crystal, symmetry, system, measured, functional, computed energy gap [eV]
K2TaSbO6, P4/mmm, -, -, PBE0@PBE, 3.10
InGaN2, Pmc21, "+1.5% uniaxial strain along [010], other dimensions held", "In0.5Ga0.5N (alloy, wurtzite, P63mc): band gap = 1.75 eV (film, 295 K, optical absorption)", HSE06@PBE, 1.48
HfTiO₄ (hafnium titanate), I-4m2, -, "HfTiO4 (orthorhombic, Pbcn): optical gap = 3.42 eV (nanostructure, nanocrystalline sputtered film, allowed indirect transition, optical transmission)", GW (G0W0@PBE), 3.98
AlInCu₂O₄, P2/m, (001) in-plane biaxial strain of -0.8%, -, HSE06, 2.38
IrPt, R-3m, +3% biaxial strain in the (10-10) plane, -, PBEsol, 0.00
Al2NP, P-6m2, -, -, PBE+D3(BJ), 0.32
CuAgCl₂, P4/mmm, -, -, B3LYP, 2.33
MnP-type nickel germanide, -, shear strain of +1.12% between the [001] and [010] directions, -, PBE, 0.00
Ta₃Al₃N₈, P-6, at 5 gigapascals, -, HSE06@PBE, 2.05
orthorhombic lanthanum tantalate, -, (001) in-plane biaxial strain of +1.2%, -, PBE+rVV10L, 3.23
GeSi2C2Sn, Cm, "+1.5% uniaxial strain along [010], other dimensions held", -, SCAN, 0.00
TiZrO₂S₂, Cmmm, -, -, PBE, 0.00
alpha-ZnP2, P43212, -, "band gap = 2.18 eV (single crystal, 293 K)", PBEsol+D3, 1.33
In₂AlBZrO₆, R3m, at the lattice parameters of Ag₂AlBZrO₆, -, PBEsol, 1.32
AlGaIn₂O₆, Cm, (001) in-plane biaxial strain of +4.5%, -, HSE06@PBE, 2.93
TaNb₂VO₈, P2/m, -, -, PBEsol, 0.00